First-principles data

We ran r2SCAN on TiC (space group #194) and found that its mean atomic volume is 10.4 Å³/atom. When TiC (Fm-3m) is measured, the volume is 10.13 Å³/atom (diffraction).

When BiSbS (space group #129) is calculated with r2SCAN+rVV10, the mean atomic volume is 25.8 Å³/atom.

We ran r2SCAN+rVV10 on Ag5SbPON (space group P1) and found that its mean atomic volume is 16.9 Å³/atom.

We ran r2SCAN on Ni2NbSi (space group R-3m) and found that its mean atomic volume is 12.5 Å³/atom.